First-principles data

According to DFT-PBEsol, CoPdGe2 in P21 has a unit cell dimension a of 4.763 Å, a lattice parameter b of 4.729 Å, a lattice parameter c of 4.908 Å, a density of 9.333 g/cm^3, an average nearest-neighbor distance ⟨d_NN⟩ of 2.389 Å and a lattice angle β of the conventional cell of 90.05 degrees.

According to DFT (LDA), a two-dimensional structure of Zn2NCl in R3m (1 monolayer) (remark: doubtful) has a conduction band minimum below the vacuum level of 4.0 eV.

At the DFT-PBE level, V_In⁰ in InGaPAs in C222 (32-atom supercell, -2.4% in-plane biaxial strain, (110)-oriented in the ordered crystal's frame, pure-element reservoirs) shows a defect formation enthalpy ΔH_f of 3.0 eV.

At the DFT-r2SCAN level, vacancy-ordered double perovskite Rb2PtCl6 in Fm-3m shows a cell volume per atom of 28 A^3/atom. Experimentally, it has a volume of 26.81 Å³/atom (diffraction).